First-principles data

crystal	symmetry	system	theory	remark	result	measured
monoclinic Au1 Ge1 Na1 Se2	P2/c	-	r²SCAN	-	formation energy per atom -0.46 eV/atom	-
tetragonal Ag1 Au6 Cu1 Sc4	I4mm	-	PBEsol	-	density of states N(E) averaged over approximately E_F ± 0.4 eV 0.350 states/eV per atom; Voigt–Reuss–Hill shear modulus 48.69 GPa; Young's modulus (Voigt–Reuss–Hill average) 129.9 GPa; maximum zone-centre vibrational frequency of the computational cell 247.3 1/cm; Sc2Au3Ag–Sc2Au3Cu mixing energy (P4mm endmembers as reference) 5.248 meV/atom; ν_VRH 0.335	-
trigonal Be5 Mg1 S2 Te4	P3m1	uniaxial [0001] strain of +3%, laterally clamped	r²SCAN	-	strain energy 8.270 meV/atom; uniaxial stress σ (positive in tension) 4.004 GPa	-
hexagonal In3 Mg3 Pd1 Rh2	P-62m	-	PBEsol	without LO-TO splitting	ω_max(Γ) 299 1/cm	-
cubic O8 Pb6 Si1	F-43m	-	LDA	-	conduction-band effective mass 0.41 m0	-
Mg4SSe3	Pm-3m	+1.6% uniaxial strain along [110], other dimensions held	LDA	-	theoretical lowest direct bandgap 1.653 eV	-
cubic Cu1 Pd1 Sc1 Y1	F-43m	-	HISS	-	theoretical band gap 0.00 eV	-
L10 PtPd	-	-	SOGGA	-	density of states N(E) averaged over approximately E_F ± 0.2 eV 1.784 states/eV per atom; Fermi velocity averaged over the Fermi surface 3.515 10⁵ m/s; intraband plasma frequency ω_p (isotropic average) 7.954 eV; intraband plasma frequency ω_p (E ∥ ab) 8.082 eV; ω_p ∥ c 7.693 eV; ρ_0λ averaged over transport directions 3.947 10⁻¹⁶ Ω m²	-
monoclinic Cl5 Fr2 Na3	C2/m	-	PBEsol	-	theoretical lowest direct bandgap 4.376 eV	-
tetragonal Al1 Cu1 I4	I-4	-	HSE06	-	theoretical lowest direct bandgap 3.812 eV	-
cubic Nb1 Re2 V1	Fm-3m	-	PBEsol	-	Debye temperature derived from elastic moduli 423.7 K	-
cubic Al3 Pb1	Pm-3m	-	r²SCAN+rVV10	doubtful	density of states N(E) averaged over approximately E_F ± 0.4 eV 0.463 states/eV per atom	-
TiCrRu5Ir	Amm2	at 8 GPa	PET-OMat-S (machine-learned potential)	-	volume per atom 13.5 Å3/atom	-
Hg2SnSiAs4	I-4	-	r²SCAN	-	volume per atom 26.2 Å3/atom	-
monoclinic Br1 I3 O2 Sr4	Cm	-	PBEsol	-	formation energy per atom -2.37 eV/atom	-
TaMo2Ga	P4/mmm	-	PET-OMAD-S (machine-learned potential)	without LO-TO splitting	ω_max(Γ) 227 1/cm	-
tetragonal Ag2 La1	I4/mmm	-	r²SCAN	-	volume per atom 24.0 Å3/atom	-
Ag2Cu3Zn	P4/mmm	-	LDA	-	formation energy per atom 0.04 eV/atom	-
tetragonal Mn1 P2 V3	I4mm	-	PBEsol	-	elastic stiffness c44 108.2 GPa; maximum atom-resolved spin moment 2.293 μB	-
tetragonal Cd1 Ga1 Pt2	P4/mmm	-	PBEsol	without LO-TO splitting	ω_max(Γ) 216 1/cm	-
AlIn3	P63/mmc	-	r²SCAN	-	volume per atom 24.1 Å3/atom	-
trigonal Cl6 Mg1 Rb1 Sb1	P312	-	MS-B86bl	-	formation energy per atom -1.43 eV/atom	-
tetragonal Ba4 In1 Zn1	P4/mmm	-	r²SCAN	-	ρ 4.371 g/cm³; average nearest-neighbor distance 3.572 Å; unit-cell edge length a 4.227 Å; lattice parameter c 15.51 Å; mean distance between the Ba site and its first-shell neighbors 4.044 Å	-
cubic Cu1 Mo6 Pt1	Pm-3	-	r²SCAN	-	electron-phonon coupling strength λ 0.577; average distance an electron travels between collisions at 300 K 3.400 nm	-
monoclinic Mo3 S4 Se2	Cm	-	r²SCAN+rVV10	-	ρ 5.416 g/cm³; average nearest-neighbor distance 2.389 Å; unit-cell edge length a 13.92 Å; lattice parameter b 3.222 Å; lattice parameter c 8.568 Å; conventional unit cell angle β 113.7 deg	-
orthorhombic Ba1 Cu2 Si1	Pmmn	-	PBEsol	-	density of states N(E) averaged over approximately E_F ± 0.2 eV 0.395 states/eV per atom; Voigt–Reuss–Hill shear modulus 26.09 GPa; Young's modulus (Voigt–Reuss–Hill average) 68.65 GPa; ν_VRH 0.316; isotropic aggregate V_P 4.038 km s⁻¹; v_t (polycrystal) 2.095 km s⁻¹	-
GeO2	I41/amd	-	PBEsol	-	mean κ_lat (T = 300 K) 30.44 W/(m K); lattice thermal conductivity perpendicular to the c axis at 300 K 31.14 W/(m K); lattice thermal conductivity in the c direction at 300 K 29.04 W/(m K); direction-averaged lattice contribution to the thermal conductivity at 300 K with every element isotopically pure 31.35 W/(m K)	GeO2 (P42/mnm): thermal conductivity = 52.9 W/(m K) (film, 1100 nm, along c, 300 K, time-domain thermoreflectance)
trigonal Hg1 Mg2 Mn1 Te4	P3m1	-	HSE06	not the ground state	net magnetic moment μ 0.62 μ_B/atom	-
Ni5In	Cmmm	-	PBEsol	-	frequency of the lowest Γ-point optical mode (negative values denote imaginary frequencies) 130.6 1/cm	-
tetragonal Cd1 Pb4 Se5	I4/m	-	GFN1-xTB (tight binding)	-	volume per atom 25.8 Å3/atom	-
wurtzite MgTe	-	uniaxial [11-20] strain of -3%, laterally clamped	r²SCAN	-	static dielectric constant 7.1	unstrained MgTe (β, wurtzite, P63mc): static permittivity = 6.1
orthorhombic Al2 Ga1 In1 N4	Amm2	-1.5% biaxial strain parallel to (001)	r²SCAN	-	strain energy 4.373 meV/atom; average in-plane normal stress (+ tensile, − compressive) -3.866 GPa	-